Computed values

## FeCoSi (P3m1), +2% biaxial strain in the (11-20) plane
DFT-HSE06 results
calculated band-gap energy: 0.00 eV

## AlGaMgO4 (R3m)
DFT-PBEsol results
static relative permittivity: 12.8

## Pt6InSb (P4/mmm)
DFT-PBEsol results
DOS within ~0.2 eV of EF: 0.366 states/eV per atom

## RuNiPtTi (F-43m)
MACE-MPA-0 (machine-learned potential) results
volume per atom: 14.0 A^3/atom

## CdRhSi2 (P4/nmm)
DFT-r2SCAN results
DOS within ~0.2 eV of EF: 0.282 states/eV per atom

## SrCu2O2 (I4_1/amd), -1% biaxial strain in the (001) plane
DFT-r2SCAN results
electron effective mass m*: 0.32 mₑ

## C12H16Cl2AuN4O2 (P-1)
r2SCAN+D3(BJ) results
remark: doubtful: a missing or small moment may come from starting with too little spin, or none
calculated band-gap energy: 0.00 eV

## CoPd2Ni2 (I4mm)
DFT-r2SCAN results
total magnetic moment per atom: 0.83 Bohr magnetons per atom

## V6CSb (R-3)
PBEsol+DMFT results
largest screened d-shell local moment in the paramagnetic phase: 0.253 μ_B
maximum short-time (τ = 0) d-shell moment: 1.895 μ_B
quasiparticle mass enhancement 1/Z: 1.314

## HgInGa4Se8 (P-42m), +1% biaxial strain in the (001) plane, other dimensions held
DFT (LDA) results
DOS within ~0.4 eV of EF: 0.258 states/eV per atom

## palmierite-type Sr3V2O8, +3% biaxial strain in the (0001) plane
DFT-HSE06 results
a-axis lattice constant: 5.812 Å
c lattice constant: 19.69 Å
ρ_calc: 4.260 g/cc
mean nearest-neighbor separation: 1.878 Å
minimum first-shell coordination distance d_min of Sr: 2.397 Å
longest Sr–X distance (X = first-shell neighbor): 2.981 Å
measured: unstrained Sr3V2O8 (R-3m): a = 5.621, c = 20.1 Å (powder X-ray diffraction)

## Cu2SnSeTe2 (Cmc21)
DFT-PBEsol results
DOS within ~0.4 eV of EF: 0.337 states/eV per atom

## chalcopyrite MgGeP2
DFT-HSE06 results
absorption edge at α = 10 μm⁻¹: 3.061 eV
reflectance at 589 nm: 25.68 %
n(589 nm): 3.055
Im(ñ) at 589 nm: 0.000
n(193 nm): 2.132
Im(ñ) at 193 nm: 2.414

## Cu4GeSb3 (Pm-3m)
DFT-HSE06 results
calculated band-gap energy: 0.00 eV

## Ni3AuC (Pm-3m)
DFT-PBEsol results
elastic tensor component C44: 46.08 GPa
largest single-site spin moment (m_max): 0.166 μ_B
Voigt-Reuss-Hill Poisson ratio ν_VRH: 0.374
vL (polycrystal): 5.213 km s⁻¹
transverse wave speed cT in a polycrystalline solid: 2.337 km s⁻¹
Debye temperature (elastic): 354.1 K

## Na3AsS4 (I-42m)
PET-OMAD-S (machine-learned potential) results
remark: doubtful: it relaxed to a cell whose proportions differ from the given one's by over 8%
VRH shear modulus G: 7.01 GPa
isotropic Young's modulus in the Voigt–Reuss–Hill (VRH) scheme: 19.07 GPa
elastic tensor component C11: 38.76 GPa
elastic tensor component C12: 17.56 GPa
elastic tensor component C13: 20.71 GPa
elastic tensor component C33: 21.30 GPa

## Cu4ZrSnO6 (Cm)
evGW0@r2SCAN results
calculated smallest valence-to-conduction band gap at the same k-point: 0.899 eV

## Hf2CoMg (F-43m)
DFT-PBEsol results
total magnetic moment per atom: 0.24 Bohr magnetons per atom

## Ag4SF2 (I4/mmm)
rev-vdW-DF2 results
formation energy from the elements: -0.58 eV atom⁻¹

## TiZnAl (P63/mmc), +2% uniaxial strain along [1-100], other dimensions held
MACE-MPA-0 (machine-learned potential) results
elastic strain energy: 4.413 meV atom⁻¹
stress along the uniaxial loading direction (positive for tension): 4.405 GPa

## Nb2Co5NiAl4 (I4/mmm)
DFT-HSE06 results
calculated band-gap energy: 0.00 eV

## Rh4Sb4SeS3 (R3), +3% biaxial strain in the (0001) plane, other dimensions held
DFT-r2SCAN results
remark: doubtful
electron effective mass m*: 2.41 mₑ

## W2Ru3Ni (Cm)
optPBE-vdW results
DOS within ~0.2 eV of EF: 1.117 states/eV per atom

## Mg3SiO (Imma)
MACE-MPA-0 (machine-learned potential) results
remark: doubtful
formation energy from the elements: -1.03 eV atom⁻¹